| formula | space group | case | experiment | theory | remark | average volume per atom [Å3/atom] |
|---|---|---|---|---|---|---|
| Ni5AuSn6 | R-3 | -2.25% biaxial strain in the (0001) plane | - | HSE | - | 17.6 |
| c-O2Zr | - | - | volume = 10.99 Å³/atom (diffraction) | rigid-ion Morse (force field) | - | 11.0 |
| BeCd3S2Se2 | R3m | (10-10) plane strained biaxially by -0.5% | - | r²SCAN | - | 24.0 |
| Sn2CGe | P63mc | -2.4% biaxial strain in the (10-10) plane | - | r²SCAN | - | 21.4 |
| SnTeS4 | P2/m | - | - | rev-vdW-DF2 | - | 23.8 |
| W5VN6 | P-6m2 | - | - | HSE | - | 9.8 |
| Cd4HgS4Te | Imm2 | (001) plane strained biaxially by +2% | - | PET-OMat-S (machine-learned potential) | - | 28.5 |
| InNbO4 | P2/c | - | volume = 11.96 Å³/atom (diffraction) | r²SCAN | - | 12.1 |
| GeSn9 | R3m | (0001) plane strained biaxially by -1.5% | - | GGA-PBEsol | - | 33.0 |
| AlF6NaSr | P312 | - | AlF6NaSr (Pna21): volume = 12.72 Å³/atom (diffraction) | HSE | - | 14.1 |
| Mg3Ga | Pm-3m | - | - | HSE | - | 20.5 |
| As2Na4Zn | R-3m | - | - | GGA-PBEsol | - | 26.6 |
| Ti3NbAl4 | Pm | - | - | PET-OMAD-S (machine-learned potential) | - | 16.0 |
| MgO2Zn | P-4m2 | 3 GPa | - | rigid-ion Morse (force field) | - | 11.6 |
| Hg2Li2PSb | R3m | - | - | HSE | - | 21.8 |
| AlAs4GaIn4P2 | Cm | - | - | GGA-PBEsol | - | 25.4 |
| IrPSb | P21/c | - | - | HSE | - | 18.3 |
| B1 HfN | - | - | volume = 11.53 Å³/atom (diffraction) | MS2 | - | 11.4 |
| D019 Fe3Sn | P63/mmc | +1% uniaxial strain along [1-100] | unstrained Fe3Sn (P63/mmc): volume = 13.98 Å³/atom (diffraction) | HSE | - | 14.9 |
| N6Nb4VZr | R3 | - | - | HISS | - | 10.3 |
| GeSi3 | P2/m | (010) plane strained biaxially by -0.5% | - | HSE | - | 20.6 |
| HfScZnGa | F-43m | - | - | PET-OMAD-S (machine-learned potential) | - | 17.7 |
| Bi2CaZr | R-3m | uniaxial strain ∥ [1-100]: -2.4% | - | HSE | - | 29.5 |
| perovskite YGaO3 | Pnma | - | - | MACE-MPA-0+D3(BJ) (machine-learned potential) | - | 11.2 |
| Cl4I2Rb2Te | I4/m | - | - | r²SCAN | - | 36.5 |
| Al2Co2GeSi | Imma | - | - | r2SCAN+rVV10 | - | 13.6 |
| BeCdP4Si2 | I-4 | - | - | PET-OMat-S (machine-learned potential) | - | 19.2 |
| zinc-blende ILi | - | - | ILi (Fm-3m): volume = 27.00 Å³/atom (diffraction) | SCAN+rVV10 | - | 31.8 |
| MgAl2ZrO6 | P-3m1 | - | - | TM | - | 10.6 |
| Pt4SiSn3Ti4 | Amm2 | - | - | PET-OMAD-S (machine-learned potential) | - | 18.7 |
| Ag3Ni | C2/m | - | - | PET-OMat-S (machine-learned potential) | - | 16.0 |
| AuKS | Cmcm | - | volume = 26.89 Å³/atom (diffraction) | MACE-MPA-0 (machine-learned potential) | doubtful: it relaxed to a cell whose proportions differ from the given one's by over 8% | 30.1 |